{"formula": "monoclinic TlSbO₂", "sg": "No. 15", "xc": "r2SCAN", "mean atomic volume [Å3/atom]": 21}
{"formula": "rhombohedral AlGaO₃", "sg": "No. 161", "xc": "r2SCAN", "mean atomic volume [Å3/atom]": 9}
{"formula": "triclinic RuAs₄", "sg": "No. 2", "xc": "r2SCAN", "mean atomic volume [Å3/atom]": 19}
{"formula": "Y9HgTaMo5O32", "sg": "P2", "xc": "r2SCAN", "mean atomic volume [Å3/atom]": 13}
{"formula": "tetragonal AgPt₅P", "sg": "No. 123", "xc": "r2SCAN+rVV10", "mean atomic volume [Å3/atom]": 15}
{"formula": "tetragonal BeNH (beryllium imide)", "sg": "No. 129", "xc": "r2SCAN+rVV10", "mean atomic volume [Å3/atom]": 7}
{"formula": "orthorhombic Ga₃Zn₂N₄", "sg": "No. 38", "xc": "r2SCAN", "mean atomic volume [Å3/atom]": 14}
{"formula": "trigonal Cd₄Mg₂LuLiTe₈", "sg": "No. 164", "xc": "r2SCAN+rVV10", "mean atomic volume [Å3/atom]": 33}
{"formula": "cubic SnSc₂S₄", "sg": "No. 227", "xc": "HSE06", "mean atomic volume [Å3/atom]": 24}
{"formula": "hexagonal SnMgCs₂", "sg": "No. 194", "xc": "r2SCAN+rVV10", "mean atomic volume [Å3/atom]": 44}
{"formula": "tetragonal Fe₄PbSr₆O₁₀Br₄Cl₂", "sg": "No. 115", "xc": "r2SCAN+U", "mean atomic volume [Å3/atom]": 20}
{"formula": "tetragonal AlZnHgCuS₄", "sg": "No. 82", "xc": "r2SCAN+rVV10", "mean atomic volume [Å3/atom]": 20}
{"formula": "trigonal YTlS₂", "sg": "No. 164", "xc": "r2SCAN", "mean atomic volume [Å3/atom]": 27}
{"formula": "AgBiS2", "sg": "Pnma", "observed": "AgBiS2 (P-3m1): volume 22.79 Å³/atom (diffraction)", "xc": "r2SCAN", "mean atomic volume [Å3/atom]": 25}
{"formula": "Sc2WO6", "sg": "P321", "xc": "HSE06", "mean atomic volume [Å3/atom]": 12}
{"formula": "ZnGa2SnAs4", "sg": "I-42m", "xc": "HSE06", "mean atomic volume [Å3/atom]": 24}
{"formula": "orthorhombic Hf₃ON", "sg": "No. 70", "xc": "PBEsol", "mean atomic volume [Å3/atom]": 14}
{"formula": "monoclinic Be₁₃Cu₂Te₁₄", "sg": "No. 6", "xc": "r2SCAN", "mean atomic volume [Å3/atom]": 22}
{"formula": "monoclinic WO2", "sg": "P21/c", "observed": "volume 11.09 Å³/atom (diffraction)", "xc": "HSE06", "mean atomic volume [Å3/atom]": 11}
{"formula": "Cs2MgGeTe4", "sg": "I-42m", "xc": "r2SCAN+rVV10", "mean atomic volume [Å3/atom]": 38}
{"formula": "cubic Y₃Sc₂Al₃O₁₂ (yttrium scandium aluminum garnet)", "sg": "No. 230", "observed": "volume 11.55 Å³/atom (diffraction)", "xc": "r2SCAN", "mean atomic volume [Å3/atom]": 12}
{"formula": "tetragonal AlAgSi₂As₄", "sg": "No. 121", "xc": "r2SCAN", "mean atomic volume [Å3/atom]": 22}
{"formula": "LiMg4ReC4", "sg": "Pmmn", "xc": "r2SCANh", "mean atomic volume [Å3/atom]": 13}
{"formula": "trigonal Ge₂SbAsSe₂", "sg": "No. 156", "xc": "r2SCAN", "mean atomic volume [Å3/atom]": 26}